Within SOGGA, the (0 0 1) face of indium(I) selenide (In2Se) (Cmcm) (6.0 Å slab) is found to have a WF of 3.40 eV.

Within HSEsol, Zr2AgAl (P4/mmm) is found to have a DOS near EF (about ±0.4 eV) of 0.647 states/eV per atom.

Within vdW-DF-C09, Zr substituting for Ca in BaSrCa2Pt (P2/m) (1 in 12) is found to have a DOS near EF (about ±0.4 eV) of 0.801 states/eV per atom.

Within HSE06, Fe4Pt2Pd2Ni (C2/m) is found to have a computed bandgap energy of 0.00 eV.

Within GGA-PBEsol, a neutral missing calcium atom (V(Ca)) in SrCaNI (P6_3mc) (pure-element reservoirs, 32-atom supercell) is found to have a formation enthalpy of 4.99 eV.

Silicon substituting for gallium (Si(Ga)) (next to 4 N) in Ga2NP (R3m) (substituted fraction x = 1/16) was studied in BEEF-vdW, where its computed gap between the highest occupied and lowest unoccupied levels equals 0.000 eV.

ordered Mg0.25Zn0.5Cd0.25O (Pmmm) was studied in GGA-PBEsol, where its cell volume per atom equals 10.5 Å³/atom.

Within PET-OMat-S (machine-learned potential), La4PtNiPd2 (Pmm2) is found to have a cell volume per atom of 25.1 Å³/atom.

Within r²SCAN, Re substituting for Mn (site 2 of 3) in TaMn5Al4 (P4/mmm) (1 in 20) is found to have a unit-cell parameter a of 3.072 angstrom, a cell parameter along the c axis of 14.47 angstrom, an average distance from the impurity site to the 14 nearest atoms of 2.809 angstrom and a relative change in mean atomic volume of 1.178 %.

Within HSE06, potassium substituting for strontium (K(Sr)) in ordered Sr0.5Ca0.5Ag (P4/mmm) (substituted fraction x = 1/8) is found to have a substitution energy of 0.75 eV.

Within GGA-PBEsol, nickel substituting for iron (Ni(Fe)) in rhombohedral bismuth ferrite (substituted fraction x = 1/6) is found to have a total spin magnetic moment of the cell of 1.991 μ_B and a highest spin magnetic moment among all atomic sites of 3.592 μ_B.

Within HSE06, a neutral missing sulfur atom (V(S)) (site 3 of 3) in Cd6HgS3Te4 (R3m) (pure-element reservoirs, 42-atom supercell) (remark: doubtful: it includes the strain energy of another functional's geometry) is found to have a formation enthalpy of 2.87 eV.

Within r²SCAN+rVV10, YNiAl3 (Pnma) is found to have a DOS near EF (about ±0.4 eV) of 0.419 states/eV per atom.

The (0001) surface of Pt4B (R-3m) (5.3 Å film) was studied in GGA-PBEsol (remark: doubtful), where its DOS near EF (about ±0.2 eV) equals 0.846 states/eV per atom.

Pb5SnS3Se3 (P3m1) was studied in PET-OMAD-S (machine-learned potential), where its bulk modulus K equals 52 GPa.

Within GAM, manganese substituting for cobalt (Mn(Co)) in U2Co2Al (P4/mbm) (substituted fraction x = 1/12) (remark: doubtful: it includes the strain energy of another functional's geometry) is found to have a substitution energy of 0.64 eV.

The (001) surface of Pb2SO4F2 (C2/c) (16.4 Å film) was studied in HSE06, where its average distance from each atom to its closest neighbor equals 1.888 angstrom, its distance between the top and bottom atomic planes of the slab equals 14.81 angstrom and its min. internuclear distance equals 1.466 angstrom.

Within r²SCAN+rVV10, molybdenum substituting for ruthenium (Mo(Ru)) in TaRuCu2 (I4/mmm) (substituted fraction x = 1/9) is found to have a DOS near EF (about ±0.4 eV) of 0.414 states/eV per atom.

Cobalt substituting for nickel (Co(Ni)) (site 1 of 2) in Ni6AgIn4Bi (Imm2) (substituted fraction x = 1/18) was studied in HSEsol, where its DOS near EF (about ±0.4 eV) equals 0.333 states/eV per atom.

Within GGA-PBEsol, the (010) surface of Ni3AgSn2Sb (Cm) (10.3 Å film) is found to have a DOS near EF (about ±0.2 eV) of 0.631 states/eV per atom.

A neutral Ge vacancy in Rh3Ge2 (P-3m1) (30-atom cell, Ge-rich) was studied in GGA-PBEsol (remark: doubtful), where its formation enthalpy equals 3.46 eV.

A neutral missing silver atom (V(Ag)) in Pt4Ag (R-3m) (supercell of 35 atoms, under silver-rich conditions) was studied in GGA-PBEsol, where its formation enthalpy equals 1.08 eV.

Ti3GeO8 (P-4m2) was studied in r²SCAN+D3(BJ), where its computed max. energy gap near EF equals 2.407 eV and its computed gap between the highest occupied and lowest unoccupied levels equals 2.407 eV.

Within GGA-PBEsol, FeCo4Ni (P3m1) is found to have a cell volume per atom of 10.5 Å³/atom.

Sr2Pd3CuZn4 (P-4m2) was studied in r²SCAN+D3(BJ)-ATM, where its DOS near EF (about ±0.4 eV) equals 0.351 states/eV per atom.

LuScMn4C4 (F222) was studied in HSE06, where its enthalpy of formation equals 0.38 eV per atom.

low-temperature chromium triiodide was studied in HSE06+D3(BJ), where its highest spin magnetic moment among all atomic sites equals 3.325 μ_B. Experimentally, it has an ordered moment of 3 μB (for Cr, 4 K, neutron powder diffraction).

Within r²SCAN, SrMgPd2Hg (F222) is found to have a DOS near EF (about ±0.4 eV) of 0.338 states/eV per atom.

A neutral missing chromium atom (V(Cr)) in CrIr5 (Amm2) (36-atom supercell) was studied in r²SCAN, where its average outward relaxation of the first-neighbor shell around the defect equals 0.002 angstrom and its largest displacement magnitude among host-lattice atoms equals 0.038 angstrom.

Within HSE06, MnFeCo2Ni6 (P2_1/m) is found to have a computed bandgap energy of 0.00 eV.

BiAs5Sb2Se4Te8 (Pm) was studied in r²SCAN+D3(BJ), where its cell volume per atom equals 28.6 Å³/atom.

a (1 0 0)-oriented GdAu2Si2 surface (I4/mmm) (8.5 Å slab) was studied in BEEF-vdW, where its WF equals 4.41 eV.